Simulation summary

Sr$_2$CdH$_6$ (space group No. 164) by M06-SX → calculated bandgap 2.44 eV
Sc$_3$Ga$_2$N$_5$ (space group No. 119) by optPBE-vdW → V/N 13.5 Å3/atom
MoIr$_8$ (space group No. 139) by hybrid DFT (HSE06) → calculated bandgap 0.00 eV
Eu$_2$STe (space group No. 26) by r2SCAN+SOC → magnetic moment 3.49 μB per atom
Ag$_{15}$P$_4$S$_{16}$Cl$_3$ (space group No. 220), -3% biaxial strain in the (110) plane by PET-OMAD-S (machine-learned potential) (remark: doubtful: the cells may differ in a second way, such as a distortion that only some of them made, so their differences needn't come from the stated change) → energy difference ΔE with respect to the unstrained lattice 3.408 meV per atom, avg. in-plane stress (+ = tension) -1.213 GPa
LaRuSi$_2$ (space group No. 63) by PET-OMat-S (machine-learned potential) → min. optical phonon freq. at Γ (imag. as negative) -150.0 1/cm
MgLi$_2$SiSe$_4$ (space group No. 121) by DFT-PBEsol → elastic stiffness coefficient c$_{13}$ 29.35 GPa, elastic stiffness coefficient c$_{33}$ 44.80 GPa, elastic stiffness coefficient c$_{44}$ 15.86 GPa, VRH Poisson's ratio 0.335, v$_L$ (polycrystal) 4.077 km s⁻¹, shear sound speed (polycrystalline) 2.030 km s⁻¹
Fe$_4$CoNi$_{15}$ (space group No. 123), -2% uniaxial strain along [110] by hybrid DFT (HSE06) → magnetic moment 1.39 μB per atom
tantalum diarsenide (TaAs$_2$) (space group No. 12), +1.5% uniaxial strain along [010] by DFT (LDA) → calculated bandgap 0.00 eV
AgAlGeS$_4$ (space group No. 82), -2% uniaxial strain along [001] by HSE06+BSE → E$_b$ (lowest direct exciton) 0.495 eV, reflectance at 589 nm 19.38 %, n at 589 nm 2.573
Hf$_4$N$_3$ (space group No. 166), +1.5% biaxial strain in the (0001) plane by DFT-PBEsol → V/N 13.2 Å3/atom
Ba$_2$AgSbO$_6$ (space group No. 87), -1.2% uniaxial strain along [001] by SCAN0 → calculated bandgap 2.91 eV
cobalt disilicide (CoSi$_2$) (space group No. 191) by DFT-PBEsol → V/N 12.2 Å3/atom; vs lab value: CoSi2 (Fm-3m): volume 12.87 Å³/atom (diffraction)
K$_5$AgAs$_2$ (space group No. 166) by DFT-PBEsol → average electron effective mass 0.18 m_e
HfPtGe (space group No. 62), +1.5% biaxial strain in the (010) plane by HSE12s → calculated bandgap 0.00 eV
Hf2CrMn (space group Fm-3m), -1% uniaxial strain along [111] by DFT-PBEsol → DOS within ~0.2 eV of E$_F$ 1.123 states/eV per atom, avg. Fermi velocity v$_F$ 3.400 10⁵ m/s, spin polarization ratio near the Fermi energy -68.56 %, maximum local spin moment 1.697 μB, energy difference ΔE with respect to the unstrained lattice 0.843 meV per atom, uniaxial normal stress (compression negative) -1.591 GPa
Fe2WCSn (space group P4/mmm), on the lattice of Fe2CrCSn by rMGGAC → DOS within ~0.2 eV of E$_F$ 0.499 states/eV per atom, spin polarization ratio near the Fermi energy -68.27 %, maximum local spin moment 2.206 μB
ZrSeTe (space group I212121) by evGW@r2SCAN → calculated bandgap 2.50 eV
Rb$_2$K$_2$MgP$_2$ (space group No. 166) by DFT (r2SCAN) → average electron effective mass 0.25 m_e
GePb8C3 (space group P3m1) by DFT (r2SCAN) → V/N 26.4 Å3/atom
VS$_2$H (space group No. 160), +3% uniaxial strain along [1-100], other dimensions held by B1WC → calculated bandgap 1.80 eV
ZrTiPd$_2$Cu$_2$Al$_2$ (space group No. 115), +2.25% uniaxial strain along [001], other dimensions held by DFT-PBEsol → DOS within ~0.2 eV of E$_F$ 0.470 states/eV per atom, energy difference ΔE with respect to the unstrained lattice 3.944 meV per atom, uniaxial normal stress (compression negative) 4.016 GPa
trigonal elemental selenium, +3% uniaxial strain along [11-20] by rev-vdW-DF2 → average electron effective mass 0.12 m_e
Fe3PtNi4 (space group C2/m) by DFT (LDA) → DOS within ~0.2 eV of E$_F$ 0.910 states/eV per atom, spin polarization ratio near the Fermi energy -44.58 %, maximum local spin moment 2.614 μB